Computed values

Formula & Symmetry & Case & Method & Volume [Å³/atom] & lab value \\
\hline
PF3 & Cm & - & HSE06+D3 & 18.1 & - \\
Ca5Zr3Nb2C4O6 & R-3m & - & r2SCAN & 12.8 & - \\
Fe3RuO6 & R3 & - & r2SCAN & 10.1 & - \\
Ba5Bi4 & Cmce & no spin & r²SCAN+rVV10 & 42.6 & - \\
(SF3)(BF4) & P23 & no spin & r²SCAN+rVV10 & 14.6 & (SF3)(BF4) (Pnma): volume = 13.77 Å³/atom (diffraction) \\
Ba8O7 & Fm-3m & - & LDA & 21.4 & - \\
ordered Mg0.5Zn0.5S & P3m1 & - & r2SCAN & 21.1 & - \\
SnONH & P21/m & - & HSE06+D3 & 11.1 & - \\
NaSbSe2 & R-3m & - & r2SCAN & 25.9 & - \\
HfTi5Te2 & P-4m2 & - & r²SCAN+rVV10 & 18.0 & - \\
antifluorite Be2B & - & - & r2SCAN & 8.0 & volume = 8.49 Å³/atom (diffraction) \\
PmPt2B2C & I4/mmm & - & r2SCAN & 13.2 & - \\